Calculated properties

| compound | symmetry | method | result | experiment |
|---|---|---|---|---|
| ZrNI | R-3m | r2SCAN+rVV10 | theoretical Eg (direct) 2.16 eV | - |
| NbIBrCl3 | P21, #4 | HSE06 | theoretical Eg (direct) 2.43 eV | - |
| KIrTe2 | R-3m, #166 | r2SCAN+rVV10 | theoretical Eg (direct) 1.25 eV | - |
| Li4CdSb2 | R3m, #160 | HSE06 | theoretical Eg (direct) 1.04 eV | - |
| RbSnI3 | Pm-3m, #221 | r2SCAN+rVV10 | theoretical Eg (direct) 0.24 eV | - |
| SbSiTe3 | R-3 | r2SCAN+D4 | theoretical Eg (direct) 0.79 eV | band gap 0.6 eV (powder, optical absorption edge) |
| Ba2ZnN2 | I4/mmm, #139 | HSE06 | theoretical Eg (direct) 1.28 eV; theoretical Eg (with SOC) 1.17 eV | - |
| CaHgSn2O6 | R3 | HSE06 | theoretical Eg (direct) 2.83 eV; ρ 6.97 g/cm^3 | - |
| MgBe2Br6 | C2/m | HSE06 | theoretical Eg (direct) 4.96 eV | - |
| Th3P2N2 | R-3m, #166 | HSE06 | theoretical Eg (direct) 1.81 eV | - |
| Tl3POS3 | R3m | r2SCAN+rVV10 | theoretical Eg (direct) 0.92 eV | - |
| NaCdAs | Pnma, #62 | HSE06 | theoretical Eg (direct) 0.23 eV | - |